Compound & Symmetry & System & expt. & Theory & Remark & Result \\
\hline
Sr₂Fe₂O₅ & P4/mmm & no spin & Sr2Fe2O5 (Ima2): volume 13.57 Å³/atom (diffraction) & PBE & - & mean atomic volume 12 Å3/atom \\
WNi₂Al & Fm3̄m & on the lattice of TiNi2Al & - & PBEsol & - & bulk modulus K 242 GPa \\
VSi & Cmmm & - & - & LDA & - & computed bandgap energy 0.0 eV \\
BiScO₃ & Pmm2 & - & - & SevenNet-0+D3(BJ) (machine-learned potential) & - & E_form -2.3 eV atom⁻¹ \\
ScTaB₂ & Pmn2₁ & +1.5% uniaxial strain along [010] & - & PET-MAD-S 1.6 (machine-learned potential) & - & mean atomic volume 12 Å3/atom \\
NaLuO₂ & R3̄m & - & - & PBEsol & - & mean atomic volume 13 Å3/atom \\
K2Zn6O7 & P42/mnm & -0.75% biaxial strain in the (100) plane & - & PBEsol & - & average of the two in-plane principal stresses (tension taken as positive) -1.134 GPa \\
Al3P2As & Cm & - & - & GFN1-xTB (tight binding) & - & elastic Debye temperature θD 419.5 K \\
ordered Cd₀.₅Zn₀.₅Te & P3m1 & -3% biaxial strain in the (0001) plane & - & PET-OMAD-S (machine-learned potential) & - & lowest ω_opt(Γ) (< 0 if imaginary) 31.84 cm^-1 \\
ordered CoCl₁.₅Br₁.₅ & - & nanosheet & - & HSE06 & doubtful & ionization potential 8.0 eV \\
Sc₃In₂AlN₆ & P3m1 & -0.75% biaxial strain in the (0001) plane & - & PBEsol & - & effective mass of electrons 0.37 mₑ \\
Cu3Al5 & Pm & +2% uniaxial strain along [100], other dimensions held & - & PBE & doubtful & strain-induced change in total energy 2.891 meV/atom \\
MgLa₂BiO₆ & R3̄ & at 8 GPa & - & revPBE+D3(BJ) & - & density of electronic states g(E) within roughly 0.2 eV on either side of the Fermi level 0.433 states/eV per atom \\
InGaAl₂O₆ & Cm & +1% biaxial strain in the (001) plane & - & GLLB-SC & - & effective mass of electrons 0.36 mₑ \\
beta-K₂Hg₃Ge₂S₈ & - & +2.25% shear strain between [001] and [010] & - & PET-MAD-S 1.6 (machine-learned potential) & - & strain-induced change in total energy 0.405 meV/atom; shear stress τ 0.230 GPa \\
WMo3O8 & P-6m2 & - & - & r2SCAN+rVV10 & - & effective mass of electrons 0.64 mₑ \\
Li₂AgSb & Cmcm & +2.4% biaxial strain in the (001) plane & - & PET-MAD-S 1.6 (machine-learned potential) & without LO-TO splitting & top zone-centre optical mode 315 cm^-1 \\
ScAsSe₂Te & R3m & - & - & PBE+D3(BJ) & - & bulk modulus K 46 GPa \\
MoN & P63/mmc & +3.6% shear strain between [1-100] and [0001] & - & PBE & - & density of electronic states g(E) within roughly 0.2 eV on either side of the Fermi level 0.403 states/eV per atom; strain-induced change in total energy 8.860 meV/atom; shear stress τ 7.719 GPa \\
Cd3S2Se & P3m1 & -3% biaxial strain in the (10-10) plane & - & Stillinger-Weber (force field) & - & mean atomic volume 25 Å3/atom \\
TaWMo2N2 & P21/m & +3% uniaxial strain along [100], other dimensions held & - & rev-vdW-DF2 & - & density of electronic states g(E) within roughly 0.4 eV on either side of the Fermi level 0.338 states/eV per atom \\
SnTiSe₂Te₂ & P3m1 & - & - & PET-OMat-S (machine-learned potential) & doubtful: it includes the strain energy of another functional's geometry & E_form -0.4 eV atom⁻¹ \\
cubic BaSnO₃ & Pm3̄m & +2% biaxial strain in the (111) plane & unstrained BaSnO3 (Pm-3m): volume 13.87 Å³/atom (diffraction) & rigid-ion Morse (force field) & - & mean atomic volume 14 Å3/atom \\
PtSeTe & P3m1 & +2.4% uniaxial strain along [11-20] & - & SCAN & - & density of electronic states g(E) within roughly 0.2 eV on either side of the Fermi level 0.278 states/eV per atom \\